DFT results

compound	space group	system	theory	remark	result	experimental value
C4NbVW2	Cmm2, no. 35	-	hybrid DFT (HSE06)	-	density of states within about 0.2 eV of the Fermi level 0.479 states/eV per atom	-
SnSi3	Cm	+3% biaxial strain in the (001) plane	DFT (LDA)	without LO-TO splitting	highest zone-center phonon frequency 468 cm-1	-
F2O2SbY	P-4m2, no. 115	-	DFT (r2SCAN)	-	formation energy -2.91 eV/atom	-
Br6SrTh	C2/m, no. 12	same cell size and shape as CaThBr6	r2SCAN+D3(BJ)	-	theoretical band gap 4.34 eV	-
FeGaSi	F-43m	-	rSCAN	doubtful: a missing or small moment may come from starting with too little spin, or none	density of states within about 0.2 eV of the Fermi level 0.787 states/eV per atom; mean Fermi velocity 4.405 10⁵ m/s	-
LaMgNO	Pmc21, no. 26	-	SevenNet-0 (machine-learned potential)	without LO-TO splitting	highest zone-center phonon frequency 485 cm-1	-
CuNiV2	P4/mmm, no. 123	-	r2SCAN+SOC	-	density of states within about 0.2 eV of the Fermi level 0.900 states/eV per atom; mean Fermi velocity 3.467 10⁵ m/s	-
HfPtSe6Sn	R3, no. 146	(0001) biaxial strain, ε = -1.2%	HSEsol	-	theoretical band gap 1.38 eV	-
PtS10Sn2Zr2	P-3m1, no. 164	-	HSE06+D3(BJ)	-	elastic constant C33 47.34 GPa; elastic constant C44 17.04 GPa; Poisson's ratio (Hill average) 0.221	-
Hg2MgSeTe3Zn	Cm, no. 8	-	HISS	-	hole mass (harmonic mean over directions) 0.231 m_e; energy of mixing from Mg3ZnSeTe3 and Hg3ZnSeTe3 in the Cm structure -1.784 meV/atom	-
NbPd	P4/mmm	-	AM05+SOC	-	density of states within about 0.2 eV of the Fermi level 0.775 states/eV per atom	-
HfMo2P4Ta	Amm2, no. 38	-	DFT-PBEsol	-	density of states within about 0.2 eV of the Fermi level 0.303 states/eV per atom; shear modulus (Hill average) 125.9 GPa; Young's modulus (Hill average) 313.2 GPa; Poisson's ratio (Hill average) 0.244; longitudinal speed of sound in a polycrystal 6.356 km/s; transverse speed of sound in a polycrystal 3.698 km/s	-
Ru2Si2Sr	I4/mmm, no. 139	-	PET-OMat-S (machine-learned potential)	-	volume 18.5 Å³/atom	-
AlAsO4	P3121	-0.75% biaxial strain in the (0001) plane	PET-OMat-S (machine-learned potential)	without LO-TO splitting	highest zone-center phonon frequency 988 cm-1	-
Al3Bi3CdTe3Zn2	Cm, no. 8	-	rev-vdW-DF2	doubtful: it includes the strain energy of another functional's geometry	formation energy -0.16 eV/atom	-
orthorhombic Ag3Sn	-	+0.75% axial strain in the [010] direction	DFT (r2SCAN)	doubtful: the k-mesh, or the interpolation on it, may be too coarse	lattice constant a 4.812 Å; lattice constant b 6.050 Å; lattice constant c 5.185 Å	Ag3Sn (Pmmn): a = 4.78, b = 5.968, c = 5.184 Å (diffraction, on the paper's own axes)
Ge2Si2TaW	C2/m, no. 12	-	PBEsol+SOC	-	density of states within about 0.2 eV of the Fermi level 0.263 states/eV per atom	-
Co2PbSn3	Fmm2, no. 42	-	DFT-PBEsol	-	formation energy -0.02 eV/atom	-
CaGeS2	Pm, no. 6	same cell size and shape as CaGeSe2	GW (G0W0 from HSE06)	-	theoretical band gap 1.53 eV	-
BiSSbSe2	P3m1, no. 156	-	DFT (LDA)	-	volume 26.1 Å³/atom	-
Ag2PdS2	Cmc21	-	DFT (LDA)	doubtful: the gap is so narrow that the bands may be crossed or inverted	theoretical smallest direct gap 0.291 eV	-
Al3As4In3Sb2	P3m1, no. 156	-	SG4	without LO-TO splitting	highest zone-center phonon frequency 363 cm-1	-
C4Mo2SiTi	P3m1, no. 156	-	SevenNet-0 (machine-learned potential)	doubtful: it relaxed to a cell whose proportions differ from the given one's by over 8%; without LO-TO splitting	highest zone-center phonon frequency 740 cm-1	-
CaO2Zn	R-3m, no. 166	-	DFT-PBEsol	-	hole mass (harmonic mean over directions) 1.250 m_e; elastic constant C11 103.3 GPa; elastic constant C12 39.84 GPa; elastic constant C13 57.32 GPa; elastic constant C33 255.8 GPa	-